Task: estimate the PBE+U result for CdV2O5 (space group Pmmn).
Answer: largest local spin magnetic moment μ_spin 1.040 μB

Task: estimate the GGA-PBE result for ordered Mg₁.₅Cd₁.₅CuO₄ (space group Pmm2, orthorhombic).
Answer: atomic volume 11.4 Å³ per atom

Task: estimate the GGA-PBE result for Ta3MoC4 (space group Pm-3m).
Answer: mean density of states in a window of roughly ±0.2 eV centred on EF 0.414 states/eV per atom, arithmetic mean of the Voigt and Reuss shear moduli 214.7 GPa, modulus of elasticity (Hill average) 528.3 GPa, elastic tensor component C11 725.2 GPa, elastic tensor component C12 127.5 GPa and elastic tensor component C44 171.6 GPa

Task: estimate the GGA-PBE result for B2 CoAl.
Answer: mean density of states in a window of roughly ±0.2 eV centred on EF 0.447 states/eV per atom, mean Fermi velocity ⟨vF⟩ 3.042 10⁵ m/s, arithmetic mean of the Voigt and Reuss shear moduli 109.1 GPa, modulus of elasticity (Hill average) 272.5 GPa, elastic tensor component C11 279.2 GPa and elastic tensor component C12 132.1 GPa
Experimentally, it has a Young's modulus of 294 GPa (B2).

Q: What does GFN1-xTB (tight binding) give for AlB₅N₆ (space group P6̄2m, hexagonal) (uniaxially strained by -3% along [11̄00]) (remark: doubtful)?
A: The directional harmonic mean hole mass ⟨1/mh*⟩⁻¹ is 1.024 m_e.

Task: estimate the GGA-PBE result for ordered Sn₀.₅Ge₀.₅N (space group P2₁/c, monoclinic).
Answer: formation energy from the elements 0.13 eV/atom

Task: estimate the HSE result for GeTiO4 (space group Cmmm) (on the lattice of GeSiO4).
Answer: calculated band gap Eg 3.26 eV

Q: What does rev-vdW-DF2 give for PbZnSe₂ (space group P6̄m2, hexagonal)?
A: The atomic volume is 31.1 Å³ per atom.

Q: What does revPBE give for α-Tl?
A: The atomic volume is 33.8 Å³ per atom.
Experimentally, it has a volume of 28.57 Å³/atom (297 K, diffraction).

Q: What does r²SCAN give for Cu₃TeS₃Cl (space group R3m, rhombohedral) (+3% (0001) biaxial strain, out-of-plane dimension fixed)?
A: The conduction-band effective mass is 0.36 m_e.

Task: estimate the MACE-MPA-0 (machine-learned potential) result for SrLiSn (space group P63/mmc).
Answer: bulk elastic modulus 23 GPa

Task: estimate the GGA-PBEsol result for Co₆PdNi (space group Pm, monoclinic) (under biaxial strain of -1.5% in the (001) plane).
Answer: atomic volume 10.8 Å³ per atom

Q: What does GFN1-xTB (tight binding) give for In₃PAs₂ (space group Imm2, orthorhombic)?
A: The atomic volume is 27.5 Å³ per atom.

Q: What does r²SCAN give for Se (space group C2/m, monoclinic) (under an applied pressure of 6 GPa) (remark: doubtful: the k-mesh, or the interpolation on it, may be too coarse)?
A: The mean density of states in a window of roughly ±0.2 eV centred on EF is 0.082 states/eV per atom.

Task: estimate the GGA-PBE result for AgLiTaNbO₆ (space group R3, rhombohedral) (uniaxially strained by +2% along [0001]).
Answer: energy difference ΔE with respect to the unstrained lattice 2.203 meV/atom and applied uniaxial stress (σ > 0 for tension) 3.171 GPa

Q: What does PET-OMat-S (machine-learned potential) give for Pt₅Al₃ (space group Pbam, orthorhombic)?
A: The atomic volume is 14.8 Å³ per atom.